Crystal, Space group, lab value, Theory, Formation enthalpy [eV atom⁻¹]
zirconyl sulfate (ZrO(SO4)), Cmcm, -, r²SCAN+D4, -2.44
BaCaBe4As4, P-3m1, -, r²SCAN+rVV10, -0.72
KCuSe, P6_3/mmc, -, HSE06, -0.84
sodium hexafluorophosphate (NaPF6), Fm-3m, -, r2SCAN, -2.95
NiSi2P3, Imm2, -, r2SCAN, -0.32
thallium monotelluride (TlTe), Fm-3m, "TlTe (I4/mcm): formation enthalpy = -45 kJ/mol (at 298 K, by electromotive force measurements)", r2SCAN, -0.22
RbNaBe2(BO3)2, P-3m1, -, HSE06, -2.40
thallium hexafluoroaluminate (Tl3AlF6), Fm-3m, -, HSE06, -2.58
K3Sr2As3, I4cm, -, r²SCAN+rVV10, -0.89
Sr4Ge4SeS7, P2_1, -, r²SCAN+rVV10, -1.40
CoTeSeCl, C2/m, -, r²SCAN+rVV10, -0.48
LuRu2Ge2, I4/mmm, -, r2SCAN, -0.64
NaSn2As2, R-3m, -, r²SCAN+rVV10, -0.33
Li8BaZn, R-3m, -, r2SCAN, 0.01
CdSbSe, R-3m, -, r²SCAN+rVV10, -0.37
Ba2PdO3, Immm, -, r2SCAN, -2.20